Computed values

* Au2InGaSeTe3 (P1), P = 6 GPa: HSE06 hybrid DFT calculated smallest direct gap 1.061 eV
* AlN (F-43m), +1.5% uniaxial strain along [111], other dimensions held: DFT (PBEsol) calculated bandgap 3.13 eV; vs measured: unstrained AlN (zincblende, F-43m): band gap 5.34 eV
* InAl3Sb2As2 (Amm2): DFT (PBEsol) E_f -0.20 eV per atom
* WZ indium phosphide: mBJ calculated smallest direct gap 1.611 eV; vs measured: InP (P63mc): band gap 1.42 eV (nanostructure, 300 K, photoluminescence)
* ZnCrF6 (R-3), +1.2% uniaxial deformation along [0001]: DFT (PBEsol) maximum spin magnetic moment on a single atom 1.713 μ_B, E_strained − E_unstrained 0.356 meV per atom, uniaxial stress σ (positive in tension) 0.807 GPa
* CrB-type YGe (Cmcm): HSE06 hybrid DFT mean atomic volume 22.6 Å3/atom
* LiYRhAs (F-43m): r2SCAN meta-GGA calculated smallest direct gap 0.641 eV
* MgVO3 (Cmcm), -1% uniaxial deformation along [001]: HSE06 hybrid DFT mean atomic volume 13.7 Å3/atom; vs measured: unstrained MgVO3 (Cmmm): volume 13.88 Å³/atom (diffraction)
* Cs2Ti2O5 (cesium dititanate) (C2/m): DFT (PBEsol) θD from the mean sound velocity 324.8 K
* Rb2CdF2Cl2 (I4/mmm): HSE06 hybrid DFT frequency of the lowest Γ-point optical mode (negative values denote imaginary frequencies) 52.82 cm⁻¹
* W2CSi (Pmm2): rMS-RPBEl N(E) within ~0.2 eV of EF 0.476 states/eV per atom, ⟨vF⟩ 3.576 10⁵ m/s
* ZnPbP2 (I-42d), +1% equibiaxial strain in (001): r2SCAN meta-GGA (remark: without LO-TO splitting) maximum zone-center phonon frequency (no LO-TO splitting) 328 cm⁻¹
* Li3PSe4 (lithium tetraselenophosphate) (Pmn21), P = 6 GPa: evGW0@r2SCAN calculated smallest direct gap 3.609 eV
* BeZnSe2 (P-4m2): HSE06+BSE n(589 nm) with excitonic effects 2.712
* Mg3SnSe4 (Cmmm): optB88-vdW mean atomic volume 23.2 Å3/atom
* Nb2VRh (P4/mmm), +3% equibiaxial strain in (001): HSE06 hybrid DFT calculated bandgap 0.00 eV
* NaGaP2Se3S3 (P1): M08-SO calculated bandgap 4.46 eV
* TaNb (P21/m): SCAN+rVV10 E_f -0.01 eV per atom
* Nb2RuCu (P4/mmm): HISS N(E) within ~0.2 eV of EF 0.622 states/eV per atom, ⟨vF⟩ 5.725 10⁵ m/s, shear modulus (VRH average) 59.52 GPa, isotropic Young's modulus in the Voigt–Reuss–Hill (VRH) scheme 163.9 GPa, single-crystal elastic constant C11 250.7 GPa, single-crystal elastic constant C12 195.7 GPa
* TaVCu6Zn4 (I4/mmm), P = 20 GPa: SOGGA mean atomic volume 11.4 Å3/atom
* Zr2VAuN (P4/mmm): r2SCAN meta-GGA mean atomic volume 15.9 Å3/atom
* Ti2SiC (P4/mmm): HSE06 hybrid DFT frequency of the lowest Γ-point optical mode (negative values denote imaginary frequencies) -74.38 cm⁻¹
* Mo4SnPN2 (P-6m2): HISS calculated bandgap 0.00 eV
* AlB3N3Sb (R3m): MACE-MPA-0 (machine-learned potential) mean atomic volume 10.1 Å3/atom
* AlBN2 (P-4m2): TASK calculated smallest direct gap 4.281 eV
* Ti2Sn3S7Se3 (P3m1), +1.5% uniaxial deformation along [11-20]: PET-OMAD-S+D3(BJ) (machine-learned potential) frequency of the lowest Γ-point optical mode (negative values denote imaginary frequencies) 20.47 cm⁻¹
* KYSSe (R3m): r2SCAN meta-GGA mean atomic volume 27.4 Å3/atom
* MgHfAs2 (R-3m): SevenNet-l3i5 (machine-learned potential) (remark: without LO-TO splitting) maximum zone-center phonon frequency (no LO-TO splitting) 207 cm⁻¹
* Sc3In2GaN6 (Amm2): SevenNet-l3i5 (machine-learned potential) mean atomic volume 11.8 Å3/atom
* Sn3Si4C3 (R3m), +3% equibiaxial strain in (0001): PET-OMat-S (machine-learned potential) (remark: without LO-TO splitting) maximum zone-center phonon frequency (no LO-TO splitting) 817 cm⁻¹
* VTe2 (vanadium ditelluride) (P-3m1): PBEsol+DMFT largest long-lived d-shell local moment in the paramagnetic state 1.221 μ_B, maximum equal-time d-shell moment 2.204 μ_B, quasiparticle mass enhancement factor m*/mb 2.237
* Ga7P5As2 (R3m): PET-MAD-S 1.6 (machine-learned potential) mean atomic volume 20.9 Å3/atom